First-principles data

| compound | symmetry | case | lab value | theory | remark | calculated band gap [eV] |
|---|---|---|---|---|---|---|
| antiferroelectric orthorhombic HfO3Pb | - | +0.5% uniaxial deformation along [010] | unstrained HfO3Pb (perovskite, Pbam): band gap 3.4 eV (optical measurement) | HSE06@PBE | - | 3.7 |
| MoSSe | P-6m2, hexagonal | - | MoSSe (P3m1): band gap 1.96 eV (film, 1 layer, 13 K, scanning tunnelling spectroscopy) | HSE06@PBE | doubtful: the step to a band edge, which was taken from another method's bands, may not hold here | 0.7 |
| I2Mn | C2/m, monoclinic | +1.6% uniaxial deformation along [010] | I2Mn (P-3m1): band gap 4.4 eV (film, 1 layer, scanning tunnelling microscopy and spectroscopy) | HSE06 hybrid DFT | - | 3.5 |
| Ba3ZrSn2O9 | P4/mmm | -0.5% uniaxial strain along [001] | - | HSE06@PBE | - | 3.2 |
| Tl2InI3 | Cmmm | at 3 GPa | - | HSE06@PBE | - | 0.7 |
| Ga2NP | R3m, rhombohedral | 6 GPa | - | DFT-LDA | - | 0.0 |
| cubic perovskite O3PbTi | - | - | - | PBE0 | - | 3.5 |
| GeS4Sb2 | R3m, rhombohedral | - | - | HSEsol | - | 0.3 |
| InAlBi2 | P3m1 | on the lattice of InGaBi2 | - | WC | - | 0.0 |
| ordered W0.75Mo0.25S2 | P-6m2, hexagonal | +2.4% uniaxial deformation along [0001] | W0.75Mo0.25S2 (alloy, P63/mmc): optical gap 1.9 eV (1 layer, reflectance contrast at room temperature) | GFN1-xTB (tight binding) | - | 0.8 |
| NaCl-type SeSr | - | - | band gap 3.81 eV (NaCl type, single crystal, 2 K, indirect, X conduction band to Gamma valence band) | HSE06@PBE | - | 3.1 |
| ordered Hg0.5Cd0.5Se | P3m1, trigonal | - | - | PBE0 | - | 1.0 |
| Sn2CO6 | C222 | - | - | r2SCAN+D3(BJ)-ATM | - | 2.4 |
| O8SiSn2W | R3m, rhombohedral | 0.5 GPa | - | r2SCAN meta-GGA | - | 2.3 |
| ClNbSb | P3m1, trigonal | - | - | vdW-DF-cx | - | 0.0 |
| La5O9Sc | Cm, monoclinic | - | - | PBEsol0 | - | 5.9 |
| calcite-type BLuO3 | - | - | - | PBE+D3(BJ) | - | 5.2 |
| PtW2 | Fm-3m, cubic | in the unit cell of W2Ni | - | PBEsol+SOC | - | 0.0 |
| Ge2O6Sn | C222, orthorhombic | in the unit cell of Ti2SnO6 | - | PBEsol0 | - | 3.8 |
| cubic AlF3 | - | (001)-plane biaxial strain: -2% | unstrained AlF3 (R-3c): band gap 11.0 eV (approximate value) | DFT-LDA | - | 7.8 |
| MoSn2S6 | C2/m | +2% uniaxial strain along [100] | - | optB88-vdW | - | 0.0 |
| Ag3Cu3Sn2 | Pmm2, orthorhombic | biaxially strained by -1.5% in the (100) plane, cell otherwise fixed | - | GGA-PBEsol | - | 0.0 |
| La2MnO6Ru | Fm-3m, cubic | - | - | HSE06 hybrid DFT | - | 0.0 |
| Ga2In2SSe3 | P3m1, trigonal | - | - | PBE+D3(BJ) | - | 0.6 |